| crystal | space group | case | experiment | functional | remark | calculated band gap [eV] |
|---|---|---|---|---|---|---|
| monoclinic GeAs2S2Te2 | Cm | on the lattice of GeSb2S2Te2 | - | hybrid DFT (HSE06) | - | 0.36 |
| orthorhombic LiMnPO4 | Pnma | - | - | DFT (r2SCAN) | not the ground state | 3.15 |
| 2H-WSe2 | P6_3/mmc | +1.2% biaxial strain in the (0001) plane | WSe2 (P63/mmc): band gap 1.2 eV (n-type) | DFT (LDA) | - | 0.81 |
| hexagonal Rh2Co3Al5 | P-6m2 | - | - | DFT (LDA) | - | 0.00 |
| vacancy-ordered double perovskite Cs2TeCl6 | Fm-3m | -1.6% uniaxial strain along [110] | unstrained Cs2TeCl6 (Fm-3m): optical gap 3.15 eV (powder, 300 K, UV-vis absorption) | DFT-PBE | - | 2.71 |
| Heusler MnPd2Ge | - | - | - | DFT-PBEsol | - | 0.00 |
| orthorhombic Al2Ti | Immm | - | - | DFT-PBEsol | - | 0.00 |
| NiFe | C2/m | -1.5% uniaxial strain along [010] | - | PW91 | - | 0.00 |
| tetragonal Ir2Cu | I4/mcm | on the lattice of Al2Cu | - | DFT-PBEsol | - | 0.00 |
| tetragonal KMgScN2 | P-4m2 | - | - | GW (G0W0 from PBE) | - | 2.58 |
| trigonal Ti3Nb3C4 | P-3m1 | - | - | vdW-DF | - | 0.00 |
| cubic Mg2PtGa | F-43m | - | - | vdW-DF-cx | - | 0.00 |
| orthorhombic SnGeSi14 | Amm2 | - | - | HSE06@PBE | - | 0.99 |
| monoclinic MgCdZn2S4 | Pm | on the lattice of MgCdZn2Se4 | - | DFT-PBE | - | 1.38 |
| rhombohedral Li2Zn2PAs | R3m | - | - | DFT-PBE | - | 0.92 |
| tetragonal Sr2AlNbO6 | P4/mmm | - | - | TPSS | - | 0.51 |
| monoclinic PdNiGe2 | P2_1/m | -2.25% uniaxial strain along [010] | - | DFT-PBE | - | 0.00 |
| GeZr4O10 | I4/mmm | on the lattice of HfZr4O10 | - | DFT-PBEsol | doubtful: the gap is so narrow that the bands may be crossed or inverted | 0.11 |
| MgBa2TeO6 | Fm-3m | - | - | hybrid DFT (HSE06) | - | 3.94 |
| monoclinic In2GaTe2S2 | Pm | +3% uniaxial strain along [100] | - | DFT (r2SCAN) | - | 0.00 |
| IrRuCl6 | - | 2D sheet, -1% uniaxial strain along a shortest lattice vector | - | DFT-PBE | - | 0.00 |
| cubic MgZnAl4O8 | F-43m | - | - | HSE06@PBE | - | 6.38 |
| trigonal AlBP2 | P3m1 | - | - | DFT-PBEsol | - | 0.28 |
| TiF3 | - | 2D sheet, +1% biaxial strain in its plane | - | WC | - | 0.00 |